{"formula": "orthorhombic GaAlO3", "sg": "Pna21, orthorhombic", "xc": "r²SCAN", "G [GPa]": 134, "Young's modulus of elasticity [GPa]": 340}
{"formula": "monoclinic Al5SbSi2Te4", "sg": "C2/m, monoclinic", "xc": "r2SCAN+D4", "incompressibility [GPa]": 29}
{"formula": "TlBi5B10O24", "sg": "Pm", "xc": "HSE06+D3", "formation energy from the elements [eV/atom]": -2.0}
{"formula": "K2Ag(HF2)I2", "sg": "C2221", "case": "K vacancy", "xc": "r2SCAN+rVV10, against HSE06's band edges", "E_A − E_V [eV]": 0.65, "depth of the deepest CTL from the closest band edge [eV]": 0.65}
{"formula": "ZnSnN2", "sg": "Pmc21", "xc": "r²SCAN", "formation energy from the elements [eV/atom]": -0.1}
{"formula": "orthorhombic Os2GeSi2", "sg": "Pbcn, orthorhombic", "xc": "r²SCAN", "total magnetic moment per atom [μ_B/atom]": 0.0}
{"formula": "cubic Hf3GeO8", "sg": "P-43m, cubic", "xc": "r²SCAN", "clamped-ion permittivity ε_∞ computed with the r2SCAN functional": 4.58}
{"formula": "orthorhombic Ra5Hg3Sb", "sg": "Cmmm, orthorhombic", "xc": "r2SCAN+rVV10", "G [GPa]": 13, "Young's modulus of elasticity [GPa]": 32}
{"formula": "cubic MgHf3N4", "sg": "Pm-3m, cubic", "case": "face: (5 1 1)", "xc": "r²SCAN", "A({511})/A_total from the Wulff construction [%]": 0.0}
{"formula": "tetragonal PtIr2O6(110) surface", "sg": "P42/mnm, tetragonal", "xc": "r²SCAN", "work function Φ [eV]": 6.4}
{"formula": "rhombohedral Ni8In7SnO24(10-11) surface", "sg": "R3, rhombohedral", "case": "slab: large", "xc": "RPBE", "adsorption energy of atomic oxygen at the GGA-RPBE level [eV]": 2.73, "ΔE_ads(OOH) at the RPBE level [eV]": 3.56, "RPBE adsorption energy difference ΔE_O − ΔE_OOH [eV]": -0.83}
{"formula": "monoclinic Ti7Cl16", "sg": "P21/c, monoclinic", "xc": "r2SCAN+U", "incompressibility [GPa]": 15}
{"formula": "orthorhombic KLaSiO4", "sg": "Pnma, orthorhombic", "xc": "r²SCAN", "formation energy from the elements [eV/atom]": -3.2}
{"formula": "orthorhombic ZnBeO2", "sg": "Pmc21, orthorhombic", "xc": "G0W0@r2SCAN (with r2SCAN's spin-orbit coupling added)", "calculated direct QP gap (G₀W₀+SOC) [eV]": 5.29, "calculated direct QP gap minus fundamental QP gap (G_0W_0, SOC included) [eV]": 0.00}
{"formula": "orthorhombic B2AsP", "sg": "Pna21, orthorhombic", "case": "interstitial H atom", "xc": "r2SCAN+rVV10, against HSE06's band edges", "donor ionization energy [eV]": 1.29, "E_A − E_V [eV]": 0.61, "depth of the deepest CTL from the closest band edge [eV]": 0.61, "ΔE_form(H_i, q = +1) at the VBM [eV]": 2.58}
{"formula": "Bi(TeO3)I", "sg": "P21/c", "xc": "r2SCAN+D4", "volume [Å3/atom]": 21, "lab value": "Bi(TeO3)I (P4/nmm): volume 19.68 Å³/atom (293 K, diffraction)"}